Relaxed structures from a DFT study of Ta on Ga's site in GaAs (F-43m)

They can include metastable forms, forms that only their symmetry keeps from distorting, and reference structures, such as a clean host or a free molecule. Many lattices were held, and may come from another functional.

A supercell with the defect (32 As, 31 Ga and 1 Ta atoms, charge +2), relaxed in r2SCAN:
64
Lattice="0 11.3437 0 -11.3437 0 0 0 0 11.3437" pbc="T T T"
Ga -5.672 -0.001 0
Ta 0 -0.001 0
Ga -2.877 2.876 0.044
Ga -5.672 5.671 0
Ga 0 5.671 0
Ga -8.467 8.466 0.044
As -9.912 1.432 1.433
As -4.27 1.418 1.419
As -7.086 4.257 1.427
As -1.419 4.268 1.419
As -9.925 7.074 1.419
As -4.258 7.085 1.427
As -7.075 9.924 1.419
As -1.433 9.911 1.433
Ga -5.671 2.842 2.843
Ga -8.501 5.672 2.843
Ga -2.844 5.67 2.844
Ga -5.673 8.5 2.843
Ga -2.877 0.043 2.877
Ga -0.044 2.876 2.877
Ga -11.3 8.466 2.877
Ga -8.467 11.299 2.877
As -7.087 1.426 4.258
As -1.419 1.418 4.27
As -9.917 4.257 4.258
As -4.257 4.256 4.257
As -7.087 7.086 4.257
As -1.427 7.085 4.258
As -9.925 9.924 4.269
As -4.258 9.916 4.258
Ga -5.672 -0.001 5.672
Ga 0 -0.001 5.672
Ga -8.501 2.842 5.673
Ga -2.843 2.842 5.671
Ga -5.672 5.671 5.672
Ga 0 5.671 5.672
Ga -8.501 8.5 5.671
Ga -2.844 8.5 5.673
As -9.925 1.418 7.075
As -4.258 1.426 7.087
As -7.087 4.256 7.087
As -1.427 4.257 7.086
As -9.917 7.085 7.086
As -4.257 7.086 7.087
As -7.086 9.916 7.086
As -1.419 9.923 7.075
Ga -8.467 0.042 8.467
Ga -5.673 2.842 8.501
Ga -11.3 2.876 8.467
Ga -8.501 5.67 8.501
Ga -2.843 5.672 8.501
Ga -5.671 8.5 8.501
Ga -0.044 8.466 8.467
Ga -2.877 11.298 8.467
As -7.075 1.418 9.925
As -1.433 1.432 9.911
As -9.925 4.268 9.925
As -4.258 4.256 9.917
As -7.086 7.085 9.917
As -1.419 7.074 9.925
As -9.912 9.91 9.912
As -4.27 9.923 9.925
Ga -8.467 2.876 11.3
Ga -2.877 8.466 11.3

A supercell with the defect (108 As, 107 Ga and 1 Ta atoms, charge +2), relaxed in r2SCAN:
216
Lattice="0 17.0155 0 -17.0155 0 0 0 0 17.0155" pbc="T T T"
Ga -11.321 0 0
Ga -5.694 0 0
Ta 0 0 0
Ga -8.508 2.841 0
Ga -2.882 2.882 0.047
Ga -5.678 5.678 0.008
Ga 0 5.695 0
Ga -14.175 8.508 0
Ga -8.508 8.508 0
Ga -2.84 8.508 0
Ga -11.337 11.337 0.008
Ga 0 11.321 0
Ga -14.134 14.134 0.047
Ga -8.508 14.175 0
As -15.584 1.431 1.432
As -9.92 1.42 1.42
As -4.278 1.42 1.421
As -12.755 4.26 1.427
As -7.094 4.257 1.419
As -1.421 4.277 1.421
As -15.596 7.096 1.42
As -9.926 7.09 1.419
As -4.258 7.094 1.419
As -12.758 9.921 1.419
As -7.09 9.926 1.419
As -1.42 9.919 1.42
As -15.595 12.738 1.421
As -9.921 12.758 1.419
As -4.26 12.755 1.427
As -12.738 15.595 1.421
As -7.096 15.596 1.42
As -1.432 15.584 1.432
Ga -8.508 0 2.84
Ga -11.333 2.836 2.835
Ga -14.18 5.682 2.835
Ga -8.509 5.676 2.839
Ga -11.34 8.506 2.839
Ga -5.676 8.509 2.839
Ga 0 8.508 2.84
Ga -8.506 11.34 2.839
Ga -2.836 11.334 2.835
Ga -5.682 14.18 2.835
Ga -2.882 0.047 2.882
Ga -5.688 2.85 2.85
Ga -0.047 2.882 2.882
Ga -2.85 5.689 2.85
Ga -14.165 11.327 2.85
Ga -16.968 14.134 2.882
Ga -11.327 14.165 2.85
Ga -14.134 16.969 2.882
As -12.755 1.426 4.26
As -7.094 1.419 4.258
As -1.421 1.42 4.278
As -15.589 4.26 4.26
As -9.926 4.255 4.256
As -4.259 4.259 4.259
As -12.76 7.089 4.256
As -7.092 7.091 4.256
As -1.419 7.094 4.258
As -15.597 9.921 4.258
As -9.924 9.924 4.256
As -4.256 9.926 4.256
As -12.757 12.757 4.259
As -7.09 12.76 4.256
As -1.427 12.755 4.26
As -15.595 15.595 4.278
As -9.921 15.597 4.258
As -4.26 15.589 4.26
Ga -5.678 0.008 5.678
Ga 0 0 5.694
Ga -14.18 2.836 5.682
Ga -8.509 2.84 5.676
Ga -2.85 2.85 5.688
Ga -11.342 5.674 5.674
Ga -5.677 5.677 5.677
Ga -0.008 5.678 5.678
Ga -14.176 8.506 5.676
Ga -8.508 8.508 5.674
Ga -2.839 8.509 5.676
Ga -17.007 11.337 5.678
Ga -11.338 11.338 5.677
Ga -5.674 11.342 5.674
Ga -14.165 14.165 5.688
Ga -8.506 14.176 5.676
Ga -2.836 14.18 5.682
Ga -11.337 17.008 5.678
As -15.596 1.42 7.096
As -9.926 1.419 7.09
As -4.258 1.419 7.094
As -12.76 4.255 7.09
As -7.092 4.256 7.092
As -1.419 4.257 7.094
As -15.596 7.09 7.09
As -9.925 7.09 7.09
As -4.256 7.091 7.092
As -12.76 9.924 7.092
As -7.09 9.925 7.09
As -1.419 9.926 7.09
As -15.597 12.758 7.094
As -9.924 12.76 7.092
As -4.256 12.76 7.09
As -12.758 15.597 7.094
As -7.09 15.596 7.09
As -1.42 15.596 7.096
Ga -14.175 0 8.508
Ga -8.508 0 8.508
Ga -2.84 0 8.508
Ga -11.34 2.84 8.506
Ga -5.676 2.84 8.509
Ga 0 2.841 8.508
Ga -14.176 5.676 8.506
Ga -8.508 5.675 8.508
Ga -2.839 5.676 8.509
Ga -11.341 8.508 8.508
Ga -5.674 8.508 8.508
Ga 0 8.508 8.508
Ga -14.176 11.34 8.509
Ga -8.508 11.341 8.508
Ga -2.839 11.34 8.506
Ga -11.34 14.176 8.509
Ga -5.676 14.176 8.506
Ga 0 14.175 8.508
As -12.758 1.419 9.921
As -7.09 1.419 9.926
As -1.42 1.42 9.92
As -15.597 4.257 9.921
As -9.924 4.256 9.924
As -4.256 4.255 9.926
As -12.76 7.091 9.924
As -7.09 7.09 9.925
As -1.419 7.09 9.926
As -15.596 9.926 9.926
As -9.925 9.925 9.925
As -4.256 9.924 9.924
As -12.76 12.76 9.926
As -7.092 12.76 9.924
As -1.419 12.758 9.921
As -15.596 15.596 9.92
As -9.926 15.596 9.926
As -4.258 15.597 9.921
Ga -11.337 0.008 11.337
Ga 0 0 11.321
Ga -8.506 2.84 11.34
Ga -2.836 2.836 11.333
Ga -14.165 2.85 11.327
Ga -17.007 5.678 11.337
Ga -11.338 5.677 11.338
Ga -5.674 5.674 11.342
Ga -14.176 8.509 11.34
Ga -8.508 8.508 11.341
Ga -2.839 8.506 11.34
Ga -11.342 11.342 11.342
Ga -5.677 11.338 11.338
Ga -0.008 11.337 11.337
Ga -14.18 14.18 11.333
Ga -8.509 14.176 11.34
Ga -2.85 14.165 11.327
Ga -5.678 17.008 11.337
As -15.595 1.42 12.738
As -1.421 15.595 12.738
As -9.921 1.419 12.758
As -4.26 1.426 12.755
As -12.757 4.259 12.757
As -7.09 4.255 12.76
As -1.427 4.26 12.755
As -15.597 7.094 12.758
As -9.924 7.091 12.76
As -4.256 7.089 12.76
As -12.76 9.926 12.76
As -7.092 9.924 12.76
As -1.419 9.921 12.758
As -15.589 12.755 12.755
As -9.926 12.76 12.76
As -4.259 12.757 12.757
As -12.755 15.589 12.755
As -7.094 15.597 12.758
Ga -14.134 0.047 14.134
Ga -16.968 2.882 14.134
Ga -0.047 14.134 14.134
Ga -2.882 16.969 14.134
Ga -8.508 0 14.175
Ga -5.682 2.836 14.18
Ga -11.327 2.85 14.165
Ga -14.165 5.689 14.165
Ga -8.506 5.676 14.176
Ga -2.836 5.682 14.18
Ga -11.34 8.509 14.176
Ga -5.676 8.506 14.176
Ga 0 8.508 14.175
Ga -14.18 11.334 14.18
Ga -8.509 11.34 14.176
Ga -2.85 11.327 14.165
Ga -11.333 14.18 14.18
Ga -5.688 14.165 14.165
As -12.738 1.42 15.595
As -7.096 1.42 15.596
As -1.432 1.431 15.584
As -15.595 4.277 15.595
As -9.921 4.257 15.597
As -4.26 4.26 15.589
As -12.758 7.094 15.597
As -7.09 7.09 15.596
As -1.42 7.096 15.596
As -15.596 9.919 15.596
As -9.926 9.926 15.596
As -4.258 9.921 15.597
As -1.421 12.738 15.595
As -12.755 12.755 15.589
As -7.094 12.758 15.597
As -15.584 15.584 15.584
As -9.92 15.596 15.596
As -4.278 15.595 15.595
Ga -14.134 2.882 16.968
Ga -11.337 5.678 17.007
Ga -5.678 11.337 17.007
Ga -2.882 14.134 16.968

A supercell with the defect (32 As, 31 Ga and 1 Ta atoms, charge +2), relaxed in HSE06 with r2SCAN's correction to the forces for the k-mesh:
64
Lattice="0 11.3332 0 -11.3332 0 0 0 0 11.3332" pbc="T T T"
Ga -5.667 -0.001 0.001
Ta -0.001 -0.001 0.001
Ga -2.875 2.874 0.047
Ga -5.666 5.667 0
Ga -0.001 5.666 0
Ga -8.46 8.458 0.047
As -9.902 1.431 1.431
As -4.266 1.417 1.418
As -7.08 4.254 1.424
As -1.418 4.266 1.418
As -9.916 7.068 1.418
As -4.253 7.081 1.424
As -7.067 9.915 1.418
As -1.432 9.901 1.432
Ga -5.667 2.841 2.841
Ga -8.492 5.666 2.841
Ga -2.841 5.667 2.841
Ga -5.666 8.492 2.841
Ga -2.874 0.045 2.874
Ga -0.047 2.874 2.875
Ga -11.288 8.459 2.874
Ga -8.459 11.286 2.875
As -7.08 1.426 4.252
As -1.418 1.418 4.266
As -9.907 4.253 4.252
As -4.252 4.253 4.252
As -7.08 7.081 4.252
As -1.424 7.081 4.253
As -9.916 9.915 4.266
As -4.253 9.909 4.253
Ga -5.666 0 5.666
Ga -0.001 -0.001 5.667
Ga -8.493 2.84 5.667
Ga -2.841 2.841 5.667
Ga -5.667 5.666 5.667
Ga 0 5.667 5.666
Ga -8.492 8.493 5.667
Ga -2.841 8.492 5.666
As -9.915 1.418 7.068
As -4.252 1.426 7.08
As -7.08 4.253 7.08
As -1.424 4.254 7.08
As -9.907 7.081 7.08
As -4.252 7.081 7.08
As -7.08 9.91 7.08
As -1.418 9.915 7.067
Ga -8.459 0.045 8.459
Ga -5.667 2.84 8.493
Ga -11.287 2.874 8.459
Ga -8.493 5.666 8.493
Ga -2.841 5.666 8.492
Ga -5.667 8.493 8.492
Ga -0.047 8.458 8.46
Ga -2.875 11.286 8.459
As -7.068 1.418 9.915
As -1.43 1.431 9.902
As -9.915 4.266 9.915
As -4.252 4.253 9.907
As -7.08 7.081 9.907
As -1.418 7.068 9.916
As -9.902 9.903 9.902
As -4.266 9.915 9.916
Ga -8.459 2.874 11.287
Ga -2.874 8.459 11.289

A supercell with the defect (32 As, 31 Ga and 1 Ta atoms, charge +2), relaxed in PBEsol with r2SCAN's correction to the forces for the k-mesh:
64
Lattice="0 11.3667 0 -11.3667 0 0 0 0 11.3667" pbc="T T T"
Ga -5.683 0.001 -0.001
Ta 0 0 0
Ga -2.878 2.878 0.042
Ga -5.685 5.682 0.001
Ga 0.001 5.684 -0.001
Ga -8.489 8.489 0.041
As -9.936 1.431 1.429
As -4.277 1.421 1.421
As -7.101 4.266 1.431
As -1.419 4.279 1.419
As -9.945 7.09 1.42
As -4.266 7.101 1.43
As -7.088 9.947 1.419
As -1.427 9.94 1.427
Ga -5.682 2.847 2.849
Ga -8.52 5.685 2.849
Ga -2.85 5.679 2.85
Ga -5.688 8.517 2.85
Ga -2.88 0.04 2.88
Ga -0.042 2.878 2.878
Ga -11.326 8.486 2.88
Ga -8.488 11.325 2.878
As -7.101 1.43 4.265
As -1.421 1.422 4.276
As -9.937 4.266 4.265
As -4.266 4.265 4.266
As -7.102 7.1 4.266
As -1.43 7.101 4.266
As -9.945 9.946 4.276
As -4.266 9.937 4.266
Ga -5.685 -0.001 5.685
Ga 0.001 0.001 5.683
Ga -8.518 2.849 5.685
Ga -2.849 2.846 5.682
Ga -5.684 5.683 5.684
Ga -0.001 5.682 5.685
Ga -8.52 8.517 5.682
Ga -2.85 8.517 5.688
As -9.944 1.422 7.088
As -4.265 1.43 7.101
As -7.1 4.266 7.1
As -1.431 4.266 7.101
As -9.937 7.101 7.101
As -4.266 7.1 7.102
As -7.101 9.935 7.101
As -1.419 9.947 7.088
Ga -8.488 0.04 8.488
Ga -5.685 2.849 8.518
Ga -11.326 2.878 8.488
Ga -8.518 5.682 8.518
Ga -2.849 5.685 8.52
Ga -5.682 8.517 8.52
Ga -0.041 8.489 8.488
Ga -2.878 11.325 8.488
As -7.088 1.422 9.944
As -1.429 1.431 9.936
As -9.944 4.279 9.944
As -4.265 4.266 9.937
As -7.101 7.101 9.937
As -1.42 7.09 9.945
As -9.936 9.938 9.936
As -4.276 9.946 9.945
Ga -8.488 2.878 11.326
Ga -2.88 8.486 11.326
